Computed values

tetragonal NiIn2Co in P4/mmm by MACE-MPA-0 (machine-learned potential) => lowest ω_opt(Γ) (< 0 if imaginary) 79.18 cm^-1
cubic BAs in F-43m, shear strain of +2.25% between the [110] and [001] directions by DFT (LDA) => hole effective mass (harmonic mean over directions) 0.234 mₑ, energy relative to the unstrained structure 3.272 meV/atom, shear component of the stress tensor 3.474 GPa
Cu2InGaSe4 in I-4, +4.5% shear strain between [001] and [100] by LAK (remark: doubtful: it includes the strain energy of another functional's geometry) => energy relative to the unstrained structure 6.252 meV/atom
rhombohedral Al8P4Sb3As in R3m, under biaxial strain of -1.5% in the (0001) plane by hybrid DFT (HSE06) (remark: doubtful: it includes the strain energy of another functional's geometry) => energy relative to the unstrained structure 6.560 meV/atom
monoclinic SnGe2C3 in Cm by PET-MAD-S 1.6 (machine-learned potential) => V/N 13.3 Å³ per atom
hexagonal OsHfSi in P-62m, uniaxial [11-20] strain of +2.4%, laterally clamped by DFT (r2SCAN) => energy relative to the unstrained structure 11.11 meV/atom, uniaxial stress σ (positive in tension) 9.255 GPa
rhombohedral CuZn2GeO4 in R3m by SevenNet-0 (machine-learned potential) => compression modulus 103 GPa
rhombohedral Ti3Lu4O12 in R-3, under biaxial strain of -1% in the (0001) plane by DFT (r2SCAN) => a-axis lattice constant 5.327 Å, length of lattice vector c 25.63 Å, theoretical density 8.189 g/cm3, average nearest-neighbor distance 1.986 Å, minimum distance from Ti to its nearest neighbors 1.919 Å, longest Ti–neighbour distance in the first coordination sphere 2.002 Å
M'-TaYO4 in P2/c, under biaxial strain of +1.2% in the (010) plane by DFT-PBEsol => longest Ta–neighbour distance in the first coordination sphere 2.205 Å, out-of-plane strain ε⊥ for the (010) orientation -1.138 %
cubic WSe3 in Pm-3m by DFT-PBEsol => V/N 29.3 Å³ per atom
tetragonal ZrPbO2Br2 in P4mm by DFT (LDA) (remark: doubtful) => hole effective mass (harmonic mean over directions) 0.793 mₑ
tetragonal Al4La in I4/mmm by RPBE => V/N 21.8 Å³ per atom
rock-salt InSb in Fm-3m, -0.5% uniaxial deformation along [111] by DFT-PBEsol => V/N 27.5 Å³ per atom; vs expt.: unstrained InSb (F-43m): volume = 33.98 Å³/atom (diffraction)
tetragonal CuAlTi2 in P4mm, constrained to the Ti2CoCu lattice by DFT-PBEsol => average nearest-neighbor distance 2.546 Å, mean Al-site bond distance (CN = 14) 2.749 Å
tetragonal ordered Ge0.5Si0.5O2 in I4_1md, constrained to the SnSiO4 lattice by HSE06@PBE => calculated band gap 2.53 eV
WAg in Pm-3m by DFT-PBE => DOS within ~0.2 eV of EF 1.260 states/eV per atom, average band velocity magnitude at EF 3.755 10⁵ m/s